First-principles data

We ran r²SCAN on Al2AsSb (Pmm2) (remark: without LO-TO splitting) and found that its top optical phonon is 367 cm⁻¹.

We ran r²SCAN on Ga3Al2As4Sb (R3m) (on the lattice of Ga3Al2P4Sb) (remark: without LO-TO splitting) and found that its top optical phonon is 408 cm⁻¹.

When AuIn2Pd2Sb (R-3m) is calculated with PET-OMAD-S (machine-learned potential) (remark: without LO-TO splitting), the top optical phonon is 181 cm⁻¹.

When lithium peroxide (LiO) (P42/mnm) (uniaxial [100] strain of +0.8%) is calculated with r²SCAN (remark: without LO-TO splitting), the top optical phonon is 875 cm⁻¹. As measured, unstrained LiO (P63/mmc) has a highest zone-centre phonon of 788 cm⁻¹ (powder, Raman).

When AuBO2 (Cc) (in the AgBO2 lattice) is calculated with r²SCAN (remark: without LO-TO splitting), the top optical phonon is 1354 cm⁻¹.

When AgPN2 (I-42d) (at 12 GPa) is calculated with GGA-PBEsol (remark: without LO-TO splitting), the top optical phonon is 1116 cm⁻¹.

We ran GGA-PBEsol on Sc2ZrGaC (P4/mmm) (remark: without LO-TO splitting) and found that its top optical phonon is 593 cm⁻¹.

When PbSn (R-3m) (uniaxial [1-100] strain of -3%) is calculated with GGA-PBEsol (remark: without LO-TO splitting), the top optical phonon is 161 cm⁻¹.

When BaSrPtBr (P21/m) is calculated with HSEsol (remark: without LO-TO splitting), the top optical phonon is 137 cm⁻¹.

We ran rVV10 on Sn2S2SeTe (P3m1) (+1% uniaxial strain along [1-100], other dimensions held) (remark: without LO-TO splitting) and found that its top optical phonon is 279 cm⁻¹.

We ran r²SCAN on NbAsO5 (P4/n) (remark: without LO-TO splitting) and found that its top optical phonon is 980 cm⁻¹.

We ran AM05 on KH2N (P21/m) (remark: without LO-TO splitting) and found that its top optical phonon is 3350 cm⁻¹. Experimentally, KH2N (P21/m) has a highest zone-centre phonon of 3253 cm⁻¹ (powder, 295 K, ATR FT-IR).

When InAl3As2Sb2 (R3m) ((0001) plane strained biaxially by +1.5%) is calculated with HSE (remark: without LO-TO splitting), the top optical phonon is 363 cm⁻¹.

We ran PET-MAD-S 1.6 (machine-learned potential) on Mo2RuIr5Al4 (I4/mmm) (uniaxial [100] strain of +1.6%) (remark: without LO-TO splitting) and found that its top optical phonon is 403 cm⁻¹.

When AuZn (P-6m2) is calculated with rev-vdW-DF2 (remark: without LO-TO splitting), the top optical phonon is 153 cm⁻¹.

When GaAl2BSb4 (Pmm2) is calculated with r²SCAN (remark: without LO-TO splitting), the top optical phonon is 511 cm⁻¹.

When CaBiO3 (R3) is calculated with SevenNet-0 (machine-learned potential) (remark: without LO-TO splitting), the top optical phonon is 535 cm⁻¹.

We ran GGA-PBEsol on RuRhAl (Cmcm) (remark: without LO-TO splitting) and found that its top optical phonon is 356 cm⁻¹.

We ran r²SCAN on Zr2Ti2GeSi (P4mm) (remark: without LO-TO splitting) and found that its top optical phonon is 343 cm⁻¹.

When RbK4CuSb2 (R-3m) is calculated with PBEsol+D4+SOC (remark: without LO-TO splitting), the top optical phonon is 249 cm⁻¹.

When InAl2P3 (Immm) (on the lattice of GaAl2P3) is calculated with r²SCAN (remark: without LO-TO splitting), the top optical phonon is 380 cm⁻¹.

We ran r2SCAN+D3(BJ) on ZrTe2 (R-3m) (at 3 GPa) (remark: without LO-TO splitting) and found that its top optical phonon is 229 cm⁻¹.

We ran GGA-PBEsol on SrCaMgPAs (Cmc21) (at 0.5 GPa) (remark: without LO-TO splitting) and found that its top optical phonon is 343 cm⁻¹.

We ran r²SCAN on cubic titanium trifluoride (remark: without LO-TO splitting) and found that its top optical phonon is 529 cm⁻¹.